DFT results

At the AM05 level, Al₂ScIn₃N₆ [#157] (remark: doubtful) shows a mean electronic dielectric constant ε∞ of 6.512 and an isotropically averaged refractive index n(λ → ∞) of 2.552. According to PBE+D3(BJ), ZnMg₂O₃ [#164] (ε_biax = +2.4% in the (0001) plane) has a mean electronic dielectric constant ε∞ of 3.734, an isotropically averaged refractive index n(λ → ∞) of 1.932 and a birefringence Δn (ne − no) of -0.039. According to DFT-PBEsol, cadmium indium selenide (CdIn₂Se₄) [#111] (uniaxial [100] strain of -2.4%) (remark: doubtful) has a mean electronic dielectric constant ε∞ of 8.164 and an isotropically averaged refractive index n(λ → ∞) of 2.857. At the DFT-PBE level, AlY₂ScN₄ [#111] (remark: doubtful) shows a mean electronic dielectric constant ε∞ of 6.583 and an isotropically averaged refractive index n(λ → ∞) of 2.566. At the DFT (LDA) level, aluminum nitride (AlN) [#194] shows a mean electronic dielectric constant ε∞ of 5.187. In experiments on AlN (P63mc), the electronic permittivity is 4.6. At the DFT-PBE level, CuAu-ordered Ga2PAs [P-4m2] (+1% biaxial strain in the (001) plane, other dimensions held) (remark: doubtful) shows a mean electronic dielectric constant ε∞ of 13.76. According to DFT-PBE, AlGa₂As₃ [#119] (uniaxial [110] strain of +1%) (remark: doubtful) has a mean electronic dielectric constant ε∞ of 13.97. According to DFT-PBE, cubic potassium hexafluorosilicate [#225] (ε_biax = +2% in the (001) plane) has a mean electronic dielectric constant ε∞ of 1.835, an isotropically averaged refractive index n(λ → ∞) of 1.355 and a birefringence Δn (ne − no) of -0.002. In the lab, unstrained K2SiF6 (Fm-3m) shows a refractive index of 1.339 (single crystal, at 589 nm, 298 K). According to DFT-PBEsol, Zn₂CdSSe₂ [#156] (1.5 GPa) (remark: doubtful) has a mean electronic dielectric constant ε∞ of 7.079. According to DFT-PBE, HfSi2C3 [P63mc] (remark: doubtful) has a mean electronic dielectric constant ε∞ of 11.07 and an isotropically averaged refractive index n(λ → ∞) of 3.328. According to DFT (LDA), dolomite-type BaB₂TiO₆ (uniaxial [0001] strain of +3%) has a mean electronic dielectric constant ε∞ of 4.128, an isotropically averaged refractive index n(λ → ∞) of 2.032 and a birefringence Δn (ne − no) of -0.241. At the DFT-PBE level, zinc-blende aluminum antimonide (uniaxial [001] strain of +3%) shows a mean electronic dielectric constant ε∞ of 11.91. Measurements on unstrained AlSb (F-43m) find an electronic permittivity of 10.2 (optical dielectric constant). At the PBE+D3(BJ) level, silver chloride (AgCl) [#216] (remark: doubtful) shows a mean electronic dielectric constant ε∞ of 4.026 and an isotropically averaged refractive index n(λ → ∞) of 2.006. When AgCl (Fm-3m) is measured, the electronic permittivity is 4 (table mostly at 300 K) and the refractive index is 2.0224 (at 1000 nm, 293 K). According to DFT-PBEsol, antifluorite potassium hexachloroplatinate has a mean electronic dielectric constant ε∞ of 3.442, an isotropically averaged refractive index n(λ → ∞) of 1.855 and a birefringence Δn (ne − no) of 0.000. In the lab, it shows a refractive index of 1.825 (at 589 nm). According to DFT-PBE, SnGeO₄ [#14] (remark: doubtful) has a mean electronic dielectric constant ε∞ of 4.807 and an isotropically averaged refractive index n(λ → ∞) of 2.192. According to DFT-PBE, zinc telluride (ZnTe) [#216] (ε_biax = -1% in the (001) plane) (remark: doubtful) has a mean electronic dielectric constant ε∞ of 9.081 and an isotropically averaged refractive index n(λ → ∞) of 3.014. Measurements on unstrained ZnTe (F-43m) find an electronic permittivity of 7.3 (optical dielectric constant). Measurements on unstrained ZnTe (cubic, point group -43m, F-43m) find a refractive index of 3.01 (single crystal, at 616 nm). According to DFT-PBEsol, SnSi₄C₅ [#119] (15 GPa) (remark: doubtful) has a mean electronic dielectric constant ε∞ of 7.394. At the PBE+D3(BJ) level, rhombohedral aluminum fluoride (ε_biax = +3% in the (0001) plane) shows a mean electronic dielectric constant ε∞ of 1.909, an isotropically averaged refractive index n(λ → ∞) of 1.382 and a birefringence Δn (ne − no) of -0.004. When unstrained AlF3 (R-3c) is measured, the refractive index is 1.38 (at 589 nm). According to DFT-PBEsol, anti-Ruddlesden-Popper Sr₄Sb₂O [#139] (remark: doubtful) has a mean electronic dielectric constant ε∞ of 9.383 and an isotropically averaged refractive index n(λ → ∞) of 3.063. At the DFT-PBEsol level, gamma-copper(I) iodide (ε_biax = -0.75% in the (111) plane) (remark: doubtful) shows a mean electronic dielectric constant ε∞ of 6.678 and an isotropically averaged refractive index n(λ → ∞) of 2.584. As measured, unstrained CuI (F-43m) has an electronic permittivity of 4.84. As measured, unstrained CuI (cubic, F-43m) has a refractive index of 2.346 (at 589 nm). According to DFT (LDA), 4H-carbon (+1.6% axial strain along [0001] at fixed cross-section) has a mean electronic dielectric constant ε∞ of 5.819, an isotropically averaged refractive index n(λ → ∞) of 2.412 and a birefringence Δn (ne − no) of 0.084. Measurements on unstrained C (4-coordinated C) find a refractive index of 2.42 (at 589 nm). Measurements on unstrained C (diamond, Fd-3m) find an electronic permittivity of 5.7. Measurements on unstrained C (graphite, P63/mmc) find a size of the birefringence of 0.5 (single crystal). At the DFT-r2SCAN level, alumina (Al₂O₃) [#148] (uniaxial [0001] strain of +1%) shows a mean electronic dielectric constant ε∞ of 2.971, an isotropically averaged refractive index n(λ → ∞) of 1.724 and a birefringence Δn (ne − no) of -0.035. Experiment gives unstrained Al2O3 (corundum, R-3c) a size of the birefringence of 0.008 (ruby and sapphire varieties). Experiment gives unstrained Al2O3 (sapphire, R-3c) an electronic permittivity of 3.071 (single crystal, extrapolated from visible refractive index, refractive index dispersion) and a refractive index of 1.762 (mean index). At the DFT-PBE level, zinc-blende GaN [F-43m] shows a mean electronic dielectric constant ε∞ of 6.152, an isotropically averaged refractive index n(λ → ∞) of 2.480 and a birefringence Δn (ne − no) of 0.000. In experiments on it, the electronic permittivity is 5.35 (zinc blende, single crystal, 300 K) and the refractive index is 2.5 (zincblende, at 413 nm). According to DFT-r2SCAN, Ga₆PN₅ [#157] has a mean electronic dielectric constant ε∞ of 6.390. According to DFT-PBE, zinc-blende ZnSe [F-43m] (remark: doubtful) has a mean electronic dielectric constant ε∞ of 7.485 and an isotropically averaged refractive index n(λ → ∞) of 2.736. Experiment gives it an electronic permittivity of 5.7 and a refractive index of 2.43 (IR window material). According to DFT-PBEsol, AlYN₂ [#166] (remark: doubtful) has a mean electronic dielectric constant ε∞ of 9.365 and an isotropically averaged refractive index n(λ → ∞) of 3.060. At the DFT-PBEsol level, Cd4SeS3 [P-43m] (remark: doubtful) shows a mean electronic dielectric constant ε∞ of 6.957 and an isotropically averaged refractive index n(λ → ∞) of 2.638. When CdSe0.25S0.75 (alloy, P63mc) is measured, the refractive index is 2.32 (film, transmission). At the DFT-PBE level, Tl₃AsSe₂S [#8] (remark: doubtful) shows a mean electronic dielectric constant ε∞ of 9.592 and an isotropically averaged refractive index n(λ → ∞) of 3.097. According to DFT-PBEsol, boron nitride (BN) [#216] (4.5 GPa) has a mean electronic dielectric constant ε∞ of 4.621, an isotropically averaged refractive index n(λ → ∞) of 2.150 and a birefringence Δn (ne − no) of 0.000. In experiments on BN (hexagonal layered (hBN), P63/mmc) at ambient pressure, the size of the birefringence is 0.9 (single crystal, at 250 nm, optically negative, imaging spectroscopic ellipsometry). In experiments on BN (zinc blende, F-43m) at ambient pressure, the refractive index is 2.1 (300 K, infrared). In experiments on BN (zincblende, F-43m) at ambient pressure, the electronic permittivity is 4.5. According to DFT (LDA), InAl₅Sb₆ [#157] (ε_biax = -2% in the (0001) plane) (remark: doubtful) has a mean electronic dielectric constant ε∞ of 12.02 and an isotropically averaged refractive index n(λ → ∞) of 3.466. At the DFT-PBEsol level, wurtzite magnesium telluride [#186] (ε_biax = +1% in the (0001) plane) shows a mean electronic dielectric constant ε∞ of 5.568, an isotropically averaged refractive index n(λ → ∞) of 2.360 and a birefringence Δn (ne − no) of 0.024. At the DFT-PBE level, wurtzite MgO [P63mc] shows a mean electronic dielectric constant ε∞ of 3.008. In the lab, MgO (rocksalt, Fm-3m) shows an electronic permittivity of 2.94.